We ran HSE06@PBE on HfZrO4 in Pc and found that its theoretical minimum vertical band gap is 6.295 eV.

When PdPt$_{3}$GeSi$_{3}$ in Pm (uniaxial strain ε = +2% along [100]) is calculated with DFT-LDA, the theoretical bandgap energy is 0.00 eV.

When rhombohedral K4ZnP2 in R-3m, no. 166 is calculated with HSEsol, the theoretical minimum vertical band gap is 1.704 eV.

We ran DFT (PBE) on Mg$_{4}$CdSe$_{5}$ in I-4m2 and found that its formation energy is -1.12 eV/atom.

We ran PET-OMat-S (machine-learned potential) on Sn$_{2}$Co$_{3}$Ni$_{3}$ in Pmm2 and found that its lowest optical-branch frequency at the BZ center (negative for an imaginary mode) is 95.76 cm⁻¹.

We ran PET-OMAD-S (machine-learned potential) on Sn$_{6}$SSe$_{2}$Te$_{3}$ in C2/m and found that its cell volume per atom is 28.1 Å3/atom.

We ran DFT-LDA on a sheet of GeSnSe4 (+2.4% biaxial strain in its plane) and found that its mean distance to the closest neighbouring atom is 2.592 angstrom, its distance between the outermost atomic planes is 3.043 angstrom, its shortest Sn nearest-neighbour distance is 2.688 angstrom and its longest Sn bond length in the first coordination shell is 2.701 angstrom.

We ran DFT (PBE) on ReWS$_{2}$Te$_{2}$ in Pm and found that its density of states N(E) averaged over approximately E$_{F}$ ± 0.4 eV is 0.202 states/eV per atom.

When CaTiN2 in P-6m2 is calculated with DFT (PBEsol), the cell volume per atom is 13.4 Å3/atom. Measurements on CaTiN2 (Pmmn) find a volume of 13.41 Å³/atom (293 K, diffraction).

We ran PET-OMat-S (machine-learned potential) on NbTaTiN$_{3}$ in P3m1 and found that its formation energy is -1.22 eV/atom.

We ran DFT (PBEsol) on Au in Fm-3m (at 2 GPa) and found that its density of states N(E) averaged over approximately E$_{F}$ ± 0.2 eV is 0.282 states/eV per atom, its mean Fermi speed is 13.41 10⁵ m/s and its melting temperature is 1203 K. Experimentally, Au (Fm-3m) at ambient pressure has a melting point of 1336 K (99.9% Au).

We ran MACE-MPA-0 (machine-learned potential) on ZnCd$_{2}$Ag$_{4}$Pd in R-3m and found that its lowest optical-branch frequency at the BZ center (negative for an imaginary mode) is 42.70 cm⁻¹.

We ran DFT (PBE) on Hg3SSe2 in I-4m2 and found that its formation energy is -0.20 eV/atom.

When Hf$_{2}$ScKO$_{6}$ in Amm2 (at 5 GPa) is calculated with AM05, the theoretical minimum vertical band gap is 3.665 eV.

We ran DFT-LDA on CdI2-type hafnium disulphide (under biaxial strain of +3% in the (0001) plane) and found that its CBM effective mass is 0.69 m0.

When Ge$_{5}$SSe$_{2}$Te$_{2}$ in P1 (ordered Cm structure with 40% unlike-atom pairs) is calculated with SevenNet-l3i5 (machine-learned potential), the energy measured from that of the Cm ordering with an unlike-pair fraction of 0% is 5.205 meV/atom.

When antifluorite lithium telluride is calculated with DFT (PBE), the lattice parameter along the a axis is 6.515 angstrom, the crystal density is 3.398 g/cm^3 and the mean distance to the closest neighbouring atom is 2.821 angstrom. In the lab, it shows a = 6.517 Å (antifluorite) and a density of 3.39 g/cm³ (fluorite, X-ray).

We ran MACE-MPA-0 (machine-learned potential) on AlGa$_{7}$N$_{2}$P$_{6}$ in R3m and found that its lowest optical-branch frequency at the BZ center (negative for an imaginary mode) is 39.31 cm⁻¹.

We ran r2SCAN meta-GGA on Al$_{2}$Ga$_{2}$N$_{3}$Sb in Pm (under biaxial strain of -1.5% in the (001) plane) and found that its density of states N(E) averaged over approximately E$_{F}$ ± 0.2 eV is 0.083 states/eV per atom.

When VSrSb$_{2}$ in I4/mmm (under biaxial strain of +1% in the (110) plane) is calculated with DFT (PBEsol), the density of states N(E) averaged over approximately E$_{F}$ ± 0.2 eV is 0.658 states/eV per atom, the largest local spin magnetic moment μ$_{spin}$ is 1.310 μ_B, the elastic strain energy is 1.183 meV/atom and the average in-plane stress (σ$_{xx}$ + σ$_{yy}$)/2 (tensile > 0) is 0.897 GPa.

We ran r2SCAN meta-GGA on Zn8S5Se3 in P3m1 (+2% biaxial strain in the (0001) plane, other dimensions held) and found that its CBM effective mass is 0.16 m0.

When Hf5CN4 in R-3m is calculated with MACE-MPA-0 (machine-learned potential), the cell volume per atom is 11.8 Å3/atom.

We ran DFT (PBE) on TiSi2TaC4 in P3m1 and found that its cell volume per atom is 12.2 Å3/atom.

We ran DFT (PBEsol) on WTi in Pm-3m (under biaxial strain of +1% in the (001) plane) and found that its cell volume per atom is 15.6 Å3/atom.

When Cr3CoPdNi in P4mm is calculated with DFT (PBE) (remark: doubtful), the magnetization M is 0.81 μ_B/atom.

When silicon disulfide in P2$_{1}$/c is calculated with PET-OMat-S+D3(BJ) (machine-learned potential), the formation energy is -0.76 eV/atom. In experiments on SiS2 (Ibam), the formation enthalpy is -250 kJ/mol (298 K, thermochemical tables).

We ran DFT (PBE) on NiPt$_{3}$GeSi$_{3}$ in Pm (at 8 GPa) and found that its lattice parameter along the a axis is 5.512 angstrom, its lattice constant b is 3.521 angstrom, its c-axis lattice parameter is 5.914 angstrom, its crystal density is 11.59 g/cm^3, its mean distance to the closest neighbouring atom is 2.374 angstrom and its shortest Ge nearest-neighbour distance is 2.414 angstrom.

We ran r2SCAN meta-GGA on W2Al in P42/mnm and found that its theoretical bandgap energy is 0.00 eV.

When lithium manganese arsenate in I-4 (uniaxial strain ε = +1.6% along [001]) is calculated with PBE+U, the largest local spin magnetic moment μ$_{spin}$ is 4.503 μ_B.

We ran HSE06@PBE on AlGaBP$_{3}$ in P3m1 and found that its theoretical minimum vertical band gap is 1.918 eV.

When AsGa2AlN4 in P-4m2 (at 12 GPa) is calculated with PET-OMat-S (machine-learned potential), the cell volume per atom is 11.6 Å3/atom.

We ran DFT (PBEsol) on Pd2Si in P63/mmc and found that its formation energy is -0.56 eV/atom. Experimentally, Pd2Si (P-62m) has a formation enthalpy of -240 kJ/mol, or -0.828 eV/atom (298 K).